First-principles data

We ran optB86b-vdW on a neutral As-on-P antisite defect (site 6 of 6) in GaAl6P6As in No. 160 (periodic cell with 42 atoms) and found that its calculated largest spacing between adjacent energy levels near the Fermi level is 1.384 eV and its calculated energy gap between occupied and unoccupied states is 1.384 eV.
We ran HSE06 on Cu2HgIn2S5 in No. 1 and found that its calculated largest spacing between adjacent energy levels near the Fermi level is 0.747 eV and its calculated energy gap between occupied and unoccupied states is 0.747 eV.
When neutral Ar in an interstitial position in Y6RuI10 in No. 2 (periodic cell with 34 atoms) is calculated with HSE06, the calculated largest spacing between adjacent energy levels near the Fermi level is 1.604 eV and the calculated energy gap between occupied and unoccupied states is 0.640 eV.
We ran r2SCAN on Bi substituting for P in Ag3PS4 in No. 31 (1/4 substitution) and found that its calculated largest spacing between adjacent energy levels near the Fermi level is 1.234 eV and its calculated energy gap between occupied and unoccupied states is 0.358 eV. Measurements on undoped Ag3PS4 (Pmn21) find a band gap of 2.43 eV (powder, diffuse reflectance).
When Mg3Al2Pb10S15 in No. 8 (far configuration) is calculated with HSE06, the calculated largest spacing between adjacent energy levels near the Fermi level is 1.007 eV.
We ran DD-RSH-CAM on BaMg2SbBi in No. 156 and found that its calculated largest spacing between adjacent energy levels near the Fermi level is 1.287 eV and its calculated energy gap between occupied and unoccupied states is 1.287 eV.
We ran DD-r²SCANH on Hg substituting for Al in ScIn2AlN4 in No. 160 (1/4 substitution) and found that its calculated largest spacing between adjacent energy levels near the Fermi level is 1.098 eV, its calculated energy gap between occupied and unoccupied states is 0.000 eV, its cell spin magnetic moment is 1 μB and its highest spin magnetic moment among all atomic sites is 0.199 μB.
We ran rSCAN on Hf substituting for Bi in rhombohedral BiFeO3 (1/6 substitution) and found that its calculated largest spacing between adjacent energy levels near the Fermi level is 1.629 eV and its calculated energy gap between occupied and unoccupied states is 0.000 eV.
We ran r²SCANh on Sn substituting for Fe in LiMgFeO3 in C2 (1 in 8) and found that its calculated largest spacing between adjacent energy levels near the Fermi level is 2.006 eV, its cell spin magnetic moment is 4 μB and its highest spin magnetic moment among all atomic sites is 4.109 μB.
When brownmillerite-type Ca2Al2O5 is calculated with LDA, the calculated largest spacing between adjacent energy levels near the Fermi level is 3.611 eV and the calculated energy gap between occupied and unoccupied states is 3.611 eV.
When SnGe2Si5 in No. 6 is calculated with HISS, the calculated largest spacing between adjacent energy levels near the Fermi level is 0.852 eV and the calculated energy gap between occupied and unoccupied states is 0.852 eV.
When S substituting for O (site 2 of 2) in Mg5VO6 in No. 12 (1/18 substitution) is calculated with PBEsol, the calculated largest spacing between adjacent energy levels near the Fermi level is 0.577 eV and the calculated energy gap between occupied and unoccupied states is 0.577 eV.
We ran HSE06 on Cu substituting for Mg in Mg2GaPN4 in Pmn21 (25% Cu) and found that its calculated largest spacing between adjacent energy levels near the Fermi level is 1.767 eV, its calculated energy gap between occupied and unoccupied states is 1.434 eV, its cell spin magnetic moment is 1 μB and its highest spin magnetic moment among all atomic sites is 0.646 μB.
When In2Ga6AsSe7 in No. 1 (middle impurity pair) is calculated with HSE06+D3(BJ), the calculated largest spacing between adjacent energy levels near the Fermi level is 0.647 eV, the cell spin magnetic moment is 0.000 μB and the highest spin magnetic moment among all atomic sites is 0.000 μB.
When AlCl3 in No. 148 is calculated with HSE06+D3(BJ), the calculated largest spacing between adjacent energy levels near the Fermi level is 6.897 eV and the calculated energy gap between occupied and unoccupied states is 6.897 eV.
When a neutral Al-on-Ga antisite defect (site 1 of 2) in In4Ga2AlAs7 in No. 160 (periodic cell with 56 atoms) is calculated with HSE06, the calculated largest spacing between adjacent energy levels near the Fermi level is 0.579 eV and the calculated energy gap between occupied and unoccupied states is 0.579 eV.